{"compound": "C18H20Cu2I2N2O4S2", "space_group": "P-1, triclinic", "method": "HSE", "computed direct gap E_g^dir [eV]": 1.25, "computed band-gap energy (incl. SOC) [eV]": 1.15, "computed minimum vertical band gap in the presence of SOC [eV]": 1.15}
{"compound": "Au3Pd4Sc2", "space_group": "C2/m, monoclinic", "method": "r²SCAN", "average QTAIM charge of Sc [e]": 1.69, "average QTAIM charge of Pd [e]": -0.42, "average QTAIM charge of Au [e]": -0.57}
{"compound": "Al2Cu3Pd4", "space_group": "P-3m1, trigonal", "method": "r²SCAN", "interband part of Im ε(ω) at a photon energy of 3 eV": 6.9, "interband part of Im ε(ω) at a photon energy of 5 eV": 6.1}
{"compound": "ScZrZn17", "space_group": "R3m", "method": "r²SCAN", "ħω_p [eV]": 3.87, "root-mean-square Fermi velocity [×10⁵ m/s]": 6.42, "bulk resistivity × electron mean free path [×10⁻¹⁶ Ω m²]": 22.1, "minimum unscreened plasma frequency [eV]": 3.81, "largest intraband plasma frequency [eV]": 4.00, "electrical resistivity times electron mean free path (ρ·λ) for transport along the best axis [×10⁻¹⁶ Ω m²]": 21.8}
{"compound": "AuY4S3", "space_group": "Cmmm, orthorhombic", "method": "r²SCAN", "real part of the dielectric function at 633 nm": -1.3, "absorptive part ε_2 of the complex permittivity for 633 nm light": 11}
{"compound": "Pt14PdFe", "space_group": "Amm2, orthorhombic", "method": "HSE", "computed band gap [eV]": 0.00}
{"compound": "GaAu5Mg2", "space_group": "I4/mmm, tetragonal", "method": "r²SCAN", "smallest gold–gold separation d_min [Å]": 2.85, "NN Au–Ga separation [Å]": 2.85, "NN Mg–Au separation [Å]": 2.85}
{"compound": "TaRb3Te2S2", "space_group": "Fmm2, orthorhombic", "method": "HSE", "computed direct gap E_g^dir [eV]": 2.52, "computed band-gap energy (incl. SOC) [eV]": 2.44, "computed minimum vertical band gap in the presence of SOC [eV]": 2.44}
{"compound": "VMgB4", "space_group": "Immm, orthorhombic", "method": "r²SCAN", "V 3d electron count per atom (filled states)": 3.8, "E_F-referenced center of mass of the occupied V 3d partial DOS [eV]": -2.37, "B 2p electron count per atom (filled states)": 2.8, "E_F-referenced center of mass of the occupied B 2p partial DOS [eV]": -4.59}
{"compound": "Na2CdNiF6", "space_group": "P21/c", "method": "r2SCAN+U", "effective mass of electrons [mₑ]": 0.55}
{"compound": "Sr2SnSe4", "space_group": "P21/m", "method": "r2SCAN+rVV10", "VB1–VB2 splitting [eV]": 0.26}
{"compound": "ZnNi2Sc8", "space_group": "C2/m, monoclinic", "method": "r²SCAN", "volume per atom [Å³/atom]": 20.8}
{"compound": "BaAsS2", "space_group": "P2_1/c, monoclinic", "method": "r2SCAN+rVV10", "pressure coefficient of the band gap dE_g/dP [meV/GPa]": 6.6, "computed derivative of the band gap with respect to ln V [eV]": -0.21, "bulk modulus [GPa]": 32.7}
{"compound": "C20H22Mo2N2O8", "space_group": "P-1, triclinic", "method": "r2SCAN+rVV10", "hole mass along an axis tilted 3° from [111] [mₑ]": 13}
{"compound": "CaSiP2", "space_group": "C2/c, monoclinic", "method": "r²SCAN", "electron effective mass in a direction tilted 2 degrees from the a axis [mₑ]": 0.33, "electron effective mass m_e* along the b direction [mₑ]": 0.38, "electron mass 2° off the ab-plane normal [mₑ]": 0.96}
{"compound": "ordered W0.5Mo0.5TeSe", "space_group": "P3m1, trigonal", "method": "r2SCAN+rVV10", "average QTAIM charge of W [e]": 0.95, "average QTAIM charge of Mo [e]": 0.86, "average QTAIM charge of Te [e]": -0.32, "average QTAIM charge of Se [e]": -0.59}
{"compound": "PtPdRhHf", "space_group": "Pmmm, orthorhombic", "method": "r²SCAN", "computed band-gap energy (incl. SOC) [eV]": 0.00}
{"compound": "HfTe", "space_group": "I4_1md, tetragonal", "method": "r²SCAN", "average QTAIM charge of Hf [e]": 1.30, "average QTAIM charge of Te [e]": -1.30}
{"compound": "In2Au2Pd", "space_group": "R-3m, rhombohedral", "method": "r²SCAN", "bare intraband plasma frequency ħω_p [eV]": 8.03, "lowest principal unscreened plasma frequency [eV]": 7.12, "lowest plasmon energy ħω_pl [eV]": 11.20, "Q_LSP (−ε′/ε″) at 633 nm": 0.43, "solar absorptivity of the opaque material [%]": 29, "T_vis of a 10 nm film [%]": 26}
{"compound": "La3SbPO", "space_group": "P2_1/m, monoclinic", "method": "r2SCAN+rVV10", "reflectivity at 450 nm [%]": 30, "reflectivity at 550 nm [%]": 29, "reflectivity at 633 nm [%]": 28, "reflectivity at 650 nm [%]": 28}
{"compound": "Y3DyLi4S8", "space_group": "R-3m, rhombohedral", "method": "r²SCAN", "enthalpy of formation [eV atom⁻¹]": -2.12}
{"compound": "Sc2Gd3S7", "space_group": "Cm, monoclinic", "method": "r²SCAN", "NN Sc–S separation [Å]": 2.54, "NN Gd–S separation [Å]": 2.70}
{"compound": "PuLiF6", "space_group": "R-3, rhombohedral", "method": "r2SCAN+U", "saturation magnetization [T]": 0.32}
{"compound": "BiPt6Pd5", "space_group": "Immm, orthorhombic", "method": "r²SCAN", "enthalpy of formation [eV atom⁻¹]": -0.05}
{"compound": "Sc6BiAs2P3", "space_group": "C2/m", "method": "HSE", "computed band gap [eV]": 0.00}
{"compound": "Ag2Mg3La", "space_group": "C2/m, monoclinic", "method": "r²SCAN", "average QTAIM charge of La [e]": 1.46, "average QTAIM charge of Mg [e]": 1.19, "average QTAIM charge of Ag [e]": -2.52}
{"compound": "IrSnCuS4", "space_group": "Imma, orthorhombic", "method": "HSE", "computed band gap [eV]": 1.54}
{"compound": "CdSb2O6", "space_group": "P-31m, trigonal", "method": "GW (G0W0@r2SCAN)", "computed band gap [eV]": 4.05, "lab value": "band gap = 3.48 eV (powder, diffuse reflectance)"}
{"compound": "K2Cd3Cl8", "space_group": "C2/m", "method": "r2SCAN+rVV10", "mean Bader atomic volume of potassium [Å3]": 21.1, "mean Bader atomic volume of cadmium [Å3]": 15.9, "mean Bader atomic volume of chlorine [Å3]": 32.2}
{"compound": "Cu9Se8", "space_group": "R3m, rhombohedral", "method": "r²SCAN", "NN Cu–Se separation [Å]": 2.32}
{"compound": "Ga3Co2Fe3", "space_group": "R3m, rhombohedral", "method": "r²SCAN", "Fermi-level density of states [per eV per atom]": 0.52}
{"compound": "InMg2N", "space_group": "Cmcm, orthorhombic", "method": "r²SCAN", "Fermi-level density of states [per eV per atom]": 0.11}